Computed values

compound	space group	system	theory	remark	theoretical bandgap energy [eV]	measured
Cu<sub>6</sub>Ca<sub>2</sub>P<sub>5</sub>	I4/mmm, no. 139	(001) in-plane biaxial strain of -1.6%	optB88-vdW	-	0.0	unstrained Cu6Ca2P5 (I4/mmm): band gap = 0 eV (a metal, no gap)
PbBPO<sub>5</sub>	P3<sub>1</sub>21, no. 152	-	DFT-HSE06	-	6.0	-
UFe4Si4	I4/m	+2.4% biaxial strain in the (001) plane	MS0	not the ground state	0.0	-
Lu2IrCo	P4/mmm	at 10 GPa	DFT-HSE06	-	0.0	-